Calculated properties

When GaAl3As2Sb2 (Pm, no. 6) is calculated with MS2, the mean atomic volume is 25.8 Å³/atom.

When Ba2PbSc4O9 (R-3m, no. 166) is calculated with r²SCAN, the mean atomic volume is 14.3 Å³/atom.

When L12 Fe3Ga (Pm-3m) is calculated with SevenNet-l3i5 (machine-learned potential), the mean atomic volume is 12.2 Å³/atom. In experiments on it, the volume is 12.45 Å³/atom (diffraction).

When BaCoNiP2 (I-4m2) is calculated with r²SCAN, the mean atomic volume is 18.1 Å³/atom.

We ran GGA-PBEsol on NbP2 (C2/m) and found that its mean atomic volume is 15.6 Å³/atom.

We ran r²SCAN on TaPd2Cu (P4/mmm, no. 123) and found that its mean atomic volume is 14.7 Å³/atom.

When HgPbSSe (P2/m, no. 10) is calculated with GGA-PBEsol, the mean atomic volume is 33.9 Å³/atom.

When Ba2Pb2Hf3ZrO12 (P-4m2, no. 115) is calculated with SevenNet-l3i5 (machine-learned potential), the mean atomic volume is 14.8 Å³/atom.

When Ag2UF8 (I4/mmm, no. 139) is calculated with r²SCAN, the mean atomic volume is 16.0 Å³/atom.

We ran r²SCAN on AgInTe4 (P-1, no. 2) and found that its mean atomic volume is 30.6 Å³/atom.

When Y2Pt10AlGa3 (Amm2, no. 38) is calculated with PET-OMAD-S (machine-learned potential), the mean atomic volume is 15.6 Å³/atom.

When La2YSbP (Pmc21, no. 26) is calculated with PET-OMAD-S (machine-learned potential), the mean atomic volume is 27.5 Å³/atom.

We ran GGA-PBEsol on Fe2Co4Pd3Pt3 (Cm) and found that its mean atomic volume is 13.1 Å³/atom.

When La2Ni2AsP (P-6m2) is calculated with GGA-PBEsol, the mean atomic volume is 19.2 Å³/atom.

We ran r2SCAN+D3(BJ) on InGa4As4Sb (Imm2, no. 44) and found that its mean atomic volume is 24.7 Å³/atom.

We ran SevenNet-l3i5+D3(BJ) (machine-learned potential) on digallium pentatelluride (Ga2Te5) (Cmc21, no. 36) and found that its mean atomic volume is 31.4 Å³/atom.

We ran r²SCAN on Mg2Sc2Cu (I4/mmm, no. 139) and found that its mean atomic volume is 20.7 Å³/atom.

We ran GGA-PBEsol on Hf3TiC4 (Cmce) and found that its mean atomic volume is 12.4 Å³/atom.

We ran SevenNet-l3i5 (machine-learned potential) on BaAgSn (P4/nmm, no. 129) and found that its mean atomic volume is 32.4 Å³/atom.

We ran GGA-PBEsol on Ti3RhCo4Ir4 (P2/m, no. 10) (remark: doubtful: two programs disagree under PBEsol) and found that its mean atomic volume is 12.7 Å³/atom.

We ran GGA-PBEsol on TaPt (P4/nmm, no. 129) and found that its mean atomic volume is 16.4 Å³/atom.

When Ga4AlBN4Sb2 (Cm, no. 8) is calculated with r²SCAN, the mean atomic volume is 14.6 Å³/atom.

We ran r²SCAN on Rb3NbSeSTe2 (Cm, no. 8) and found that its mean atomic volume is 39.8 Å³/atom.

We ran PET-MAD-S 1.6 (machine-learned potential) on Sc2Ti2Ge2N (I4/mmm, no. 139) and found that its mean atomic volume is 16.5 Å³/atom.